Calculated properties

compound  space group  system  method  remark  magnetic moment [μ_B/atom]  measured
Li3Ru  P63/mmc  -  PBEsol+SOC  -  0.16  -
Hf₂ZrMoSe₈  #12  -  vdW-DF-C09  not the ground state  0.11  -
Mg₃Mn₃Se₄Te₂  #156  -  AM05+U+SOC  not the ground state  1.25  -
Rb₄RuO₄  #12  +3.38% shear strain between [100] and [010]  r2SCAN+D3(BJ)-ATM  -  0.22  -
LaCoAs  #109  on the lattice of LaRhAs  DFT (LDA)  -  0.07  -
Mg₃MnO₄  #221  -  DFT (LDA)  -  0.00  -
ScTiFe₂Re₂  #44  -  r2SCAN+rVV10  doubtful  0.69  -
BaMn₂Bi₂  #139  at 1 GPa  DFT-r2SCAN  -  0.00  -
Mn₂CoIn  #216  -1.5% biaxial strain in the (111) plane, other dimensions held  DFT-PBEsol  not the ground state  1.85  unstrained Mn2CoIn (F-43m): saturation moment per atom 0.475 μB (polycrystal, 5 K, SQUID)
Fe₂CoGe  #123  +0.5% biaxial strain in the (100) plane  optB88-vdW  -  1.32  unstrained Fe2CoGe (F-43m): saturation moment per atom 1.35 μB (polycrystal, 5 K, SQUID magnetometry at 5 T)
TiNb2Mn3  P4/mmm  +1% uniaxial strain along [100]  AM05  -  0.07  -
AgCrO₂  #63  -  DFT-PBEsol  -  0.00  -
ThCr2Si2-type LaCo2P2  I4/mmm  -  MN15-L  -  0.50  saturation moment per atom 0.156 μB (tetragonal, magnetic measurement)
Ba₂LaRuO₆  #148  -1.5% biaxial strain in the (0001) plane  DFT-HSE06  not the ground state  0.30  -
B2 ZnMn  Pm-3m  on the lattice of TaMn  vdW-DF  -  1.60  -
Mn₃CoNi₂  #47  -  DFT-r2SCAN  not the ground state  2.24  -
TiAu₅  #65  at 10 GPa  BLYP  -  0.13  -
PdCo8  I4/mmm  -  OFR2  -  1.58  -
Mn₃Co₄Pb  #139  -  DFT (LDA)  -  1.64  -
CaLaCoGa  #216  -  WC  not the ground state  0.25  -
B20 MnSi  P213  -  MGGAC  -  1.04  saturation moment per atom 0.2 μB (magnetization measurement)
FeBe₃  #123  -  PBEsol+SOC  not the ground state  0.00  -
Zr₃Ir₆FeCo₂  #12  -  optB88-vdW  not the ground state  0.16  -
V2SnPtS8  P3m1  -  PBEsol+U+SOC  -  0.17  -
L21 MnFe₂Ga  #225  -  DFT-r2SCAN  not the ground state  1.95  -
AuCoP  #216  -  rev-vdW-DF2  -  0.40  -
Fe2Al3  P-3m1  -  DFT-r2SCAN  not the ground state  0.84  -
YMn₂Ga₂C  #123  -1% uniaxial strain along [100]  DFT (LDA)  -  0.27  -
Ti₂PdAl₃  #166  -  DFT-r2SCAN  -  0.39  -
CaMnBrCl₅  #1  -  DFT (LDA)  -  0.38  -
VInAsF6  P3  on the lattice of VInSbF6  DFT (LDA)  -  0.33  -
MnCo₂Sn₃  #65  -1% biaxial strain in the (100) plane  DFT-PBEsol  -  0.55  -